compound & space group & system & method & remark & result & measured \\
\hline
Ni$_{7}$Co & Fm-3m, cubic & under biaxial strain of -1% in the (001) plane & PBEsol+DMFT & - & largest long-lived d-shell local moment in the paramagnetic state 1.332 Bohr magnetons; largest instantaneous d-electron local moment 1.774 Bohr magnetons; m*/m$_{band}$ 2.444 & - \\
Zn$_{5}$HgS$_{4}$Te$_{2}$ & R3, rhombohedral & - & Stillinger-Weber (force field) & - & frequency of the lowest Γ-point optical mode (negative values denote imaginary frequencies) 73.08 cm^-1 & - \\
Eu$_{2}$H$_{3}$Cl & P-3m1, trigonal & under biaxial strain of +0.8% in the (0001) plane & hybrid DFT (HSE06) & - & magnetic moment 2.3 μ_B/atom & - \\
Al$_{4}$Ga$_{3}$InN$_{8}$ & P3m1, trigonal & under 6 GPa & DFT (r2SCAN) & - & calculated bandgap energy 1.8 eV & - \\
ordered Zr$_{0.75}$Ti$_{0.25}$S$_{2}$ & P-43m, cubic & - & r2SCAN-L & doubtful & conduction-band effective mass 0.87 mₑ & - \\
PtIr$_{5}$ & Cmmm, orthorhombic & - & DFT (r2SCAN) & - & density of states N(E) averaged over approximately E$_{F}$ ± 0.2 eV 0.995 states/eV per atom & - \\
Co$_{3}$Rh & P-6m2, hexagonal & - & rVV10 & - & density of states N(E) averaged over approximately E$_{F}$ ± 0.2 eV 1.049 states/eV per atom; average electron speed at the Fermi level 3.097 10⁵ m/s; spin polarization near E$_{F}$ -43.40 %; highest spin moment of any atom 1.816 Bohr magnetons & - \\
Ni$_{3}$Pt$_{2}$Y$_{3}$ & P-62m, hexagonal & - & DFT (r2SCAN) & - & formation enthalpy -0.8 eV per atom & - \\
BaCdIn & C2/m & - & PET-OMat-S (machine-learned potential) & - & frequency of the lowest Γ-point optical mode (negative values denote imaginary frequencies) 45.17 cm^-1 & - \\
BaSrMn4O6 & C2/m & - & DFT (PBEsol) & - & density of states N(E) averaged over approximately E$_{F}$ ± 0.4 eV 0.388 states/eV per atom; spin polarization near E$_{F}$ -9.05 %; highest spin moment of any atom 3.606 Bohr magnetons & - \\
Lu$_{2}$NBi & P4/nmm, tetragonal & - & DFT (PBEsol) & doubtful: the cell is unstable against strain in DFT & G$_{VRH}$ 24.99 GPa; VRH-averaged elastic modulus E 68.05 GPa; single-crystal elastic constant C11 129.9 GPa; single-crystal elastic constant C12 126.2 GPa; single-crystal elastic constant C13 26.16 GPa; single-crystal elastic constant C33 139.4 GPa & - \\
ZrW$_{3}$S$_{7}$Te & P3m1, trigonal & - & TM & doubtful: the average over energy may be far from the value at the Fermi level itself, and can even change the other way & density of states N(E) averaged over approximately E$_{F}$ ± 0.4 eV 0.160 states/eV per atom & - \\
Al$_{3}$Ni$_{4}$W & I4/mmm, tetragonal & - & EAM (force field) & - & volume 14 Å3/atom & - \\
NbTaO$_{5}$ & Pm, monoclinic & under 10 GPa & PET-OMAD-S (machine-learned potential) & - & volume 12 Å3/atom & - \\
C$_{18}$H$_{12}$CuS$_{12}$ & P-1, triclinic & under biaxial strain of +1.5% in the (010) plane & HSE06+D3(BJ) & - & density of states N(E) averaged over approximately E$_{F}$ ± 0.4 eV 0.109 states/eV per atom; energy difference ΔE with respect to the unstrained lattice 0.583 meV per atom; avg. in-plane stress (+ = tension) 0.501 GPa & - \\
hexagonal boron nitride & - & -1.2% [1-100] uniaxial strain & GFN1-xTB (tight binding) & doubtful & hole conductivity effective mass (directional harmonic mean) 1.240 mₑ & - \\
LiNbFeSn & F-43m & +1% biaxial strain in the (001) plane, other dimensions held & WC & - & calculated direct band gap 1.201 eV & - \\
cobalt(II) niobate (CoNb$_{2}$O$_{6}$) & P4$_{2}$/mnm, tetragonal & - & DFT (r2SCAN) & doubtful & conduction-band effective mass 1.73 mₑ & - \\
Zr$_{2}$HfCr$_{2}$S$_{8}$ & C2/m, monoclinic & - & PBEsol+DMFT & - & largest long-lived d-shell local moment in the paramagnetic state 3.188 Bohr magnetons; largest instantaneous d-electron local moment 3.428 Bohr magnetons & - \\
wurtzite lithium bromide & - & - & DFT (PBEsol) & - & frequency of the lowest Γ-point optical mode (negative values denote imaginary frequencies) 43.16 cm^-1; relative permittivity ε$_{r}$ (electronic contribution, averaged over directions) 2.845; orientationally averaged refractive index in the long-wavelength limit 1.687; birefringence (n$_{e}$ − n$_{o}$) 0.013 & LiBr (Fm-3m): electronic permittivity = 3.22, refractive index = 1.784 (at 589.3 nm) \\
C$_{7}$H$_{4}$Cl$_{2}$O & P2$_{1}$, monoclinic & under 2 GPa & HSE06+D3(BJ) & - & calculated direct band gap 3.420 eV & - \\
PbCsSb & P6$_{3}$mc, hexagonal & - & optPBE-vdW & - & formation enthalpy -0.4 eV per atom & - \\
C6H11Cl3O2 & P21/c & - & optPBE-vdW & - & volume 10 Å3/atom & volume = 11.18 Å³/atom (203 K, diffraction) \\
NaSr$_{2}$O$_{2}$I & R-3m, rhombohedral & - & hybrid DFT (HSE06) & - & calculated direct band gap 2.381 eV & - \\